First-principles data

* Cu$_3$OI (Pm$\bar{3}$m, cubic): MACE-MPA-0 (machine-learned potential) volume 16 Å³ per atom
* zinc-blende InAs, under an applied pressure of 1.5 GPa: DFT-LDA volume 27 Å³ per atom; vs experimental value: InAs (F-43m) at ambient pressure: volume = 27.79 Å³/atom (diffraction)
* lanthanum aluminum germanide LaAl$_2$Ge$_2$ (P$\bar{3}$m1, trigonal), -2% [0001] uniaxial strain: r2SCAN meta-GGA volume 22 Å³ per atom; vs experimental value: unstrained LaAl2Ge2 (P-3m1): volume = 22.43 Å³/atom (diffraction)
* intermetallic Zr$_2$Ag (I4/mmm, tetragonal): DFT (PBEsol) volume 21 Å³ per atom; vs experimental value: volume = 21.08 Å³/atom (diffraction)
* beta-HgS, under an applied pressure of 3 GPa: Stillinger-Weber (force field) volume 24 Å³ per atom; vs experimental value: HgS (F-43m) at ambient pressure: volume = 25.05 Å³/atom (diffraction)
* In$_4$P$_3$Bi (P$\bar{4}$3m, cubic): DFT-LDA volume 27 Å³ per atom
* tantalum tungsten carbide TaWC (P3m1, trigonal): r2SCAN meta-GGA volume 13 Å³ per atom
* LiPN$_2$ (I$\bar{4}$2d, tetragonal): DFT (PBEsol) volume 9 Å³ per atom; vs experimental value: volume = 9.31 Å³/atom (diffraction)
* WC-type HfS: DFT-LDA volume 16 Å³ per atom
* intermetallic AgMo$_3$ (P4/mmm, tetragonal): DFT (PBEsol) volume 16 Å³ per atom
* AlBNAs (R3m, rhombohedral): DFT (PBEsol) volume 12 Å³ per atom
* MgO (Fm-3m): DFT (PBEsol) volume 9 Å³ per atom; vs experimental value: volume = 9.34 Å³/atom (diffraction)